* orthorhombic GaInBN3 (space group Amm2): rVV10 formation energy 0.0 eV/atom
* 4H-Ge, +4.5% biaxial strain in the (0001) plane, other dimensions held: PBE energy relative to the unstrained cell 40.53 meV/atom, mean in-plane stress, positive in tension 5.494 GPa
* trigonal NaAgCl2 (space group P-3m1): PET-OMat-S (machine-learned potential) shear modulus (Hill average) 9.44 GPa, Young's modulus (Hill average) 25.72 GPa, highest zone-centre vibration of the computed cell 228.8 cm⁻¹, energy relative to the P3m1 order -2.301 meV/atom
* Sn4CSi3 (space group Pmm2): PET-OMat-S (machine-learned potential) elastic Debye temperature 292.3 K
* PbSi2Ge3 (space group Cm): PET-OMAD-S (machine-learned potential) shear modulus (Hill average) 29.73 GPa, Young's modulus (Hill average) 76.48 GPa, Poisson's ratio (Hill average) 0.286, longitudinal speed of sound in a polycrystal 4.252 km/s, transverse speed of sound in a polycrystal 2.326 km/s, elastic Debye temperature 266.8 K
* Janus SnSSe, -0.75% biaxial strain in the (0001) plane: LDA lowest optical phonon at the zone centre (negative if imaginary) 150.1 cm⁻¹
* cubic CoPt (space group Pm-3m): PBE formation energy 0.1 eV/atom; vs lab value: CoPt (P4/mmm): formation enthalpy -25 kJ/mol (thermochemical compilation)
* rock-salt GeS: PBEsol bulk modulus 72 GPa; vs lab value: GeS (alpha-SnS type, Pnma): bulk modulus 40.7 GPa
* rhombohedral LaFeO3 (space group R-3c), no spin: PBE density of states within about 0.2 eV of the Fermi level 1.239 states/eV per atom, energy relative to the ferromagnetic start 513.8 meV per Fe atom
* Ti3VO8 (space group C222), -2% uniaxial strain along [100]: PBEsol (remark: doubtful) density of states within about 0.4 eV of the Fermi level 0.280 states/eV per atom, spin polarisation near the Fermi level 86.90 %
* tetragonal NbW3 (space group P4/mmm): SevenNet-0 (machine-learned potential) bulk modulus 290 GPa
* rhombohedral ZrGe2N4 (space group R3m), +1.5% uniaxial strain along [0001]: WC hole mass (harmonic mean over directions) 0.908 m_e
* trigonal Ga2AlSb3 (space group P3m1): PBEsol shear modulus (Hill average) 30.37 GPa, Young's modulus (Hill average) 76.39 GPa, elastic constant C11 98.39 GPa, elastic constant C12 32.80 GPa, elastic constant C13 26.60 GPa
* blue gold (AuIn2): PBEsol elastic Debye temperature 172.8 K; vs lab value: Debye temperature 187 K (CaF2 type, calorimetric, extrapolated to 0 K)
* orthorhombic BC2P (space group Pmm2): PBE (remark: doubtful: it includes the strain energy of another functional's geometry) formation energy 0.2 eV/atom
* Ba2TiSnO6 (space group Fm-3m), at 2 GPa: optB88-vdW volume 14 Å³/atom
* zinc-blende TiC (space group F-43m): PBE volume 13 Å³/atom; vs lab value: TiC (Fm-3m): volume 10.13 Å³/atom (diffraction)
* monoclinic ZrGeSiO6 (space group P2): PBE density 2.840 g/cm³, mean distance to the nearest neighbour 1.717 Å, lattice constant a 5.378 Å, lattice constant b 6.178 Å, lattice constant c 5.696 Å, β of the conventional cell 117.2 °
* wurtzite GaN, -1.5% biaxial strain in the (0001) plane: PBEsol energy relative to the unstrained cell 7.179 meV/atom, mean in-plane stress, positive in tension -6.803 GPa
* trigonal TiSnS3Se (space group P3m1): optB88-vdW formation energy -0.7 eV/atom
* tetragonal ordered Zr0.75Ti0.25O2 (space group I-42m): PBE density 5.538 g/cm³, mean distance to the nearest neighbour 1.987 Å, lattice constant a 5.060 Å, lattice constant c 10.53 Å, mean distance from the Ti site to its 4 nearest neighbours 1.864 Å
* orthorhombic Au3Cu3Sn2 (space group Amm2): r2SCAN (remark: doubtful: it includes the strain energy of another functional's geometry) formation energy 0.1 eV/atom
* monoclinic GaAlO3 (space group Cm): r²SCAN+D3(BJ) formation energy -2.7 eV/atom
* trigonal NaLi2H3 (space group P-3m1), +2% uniaxial strain along [11-20], other dimensions held: PBEsol theoretical smallest direct gap 3.604 eV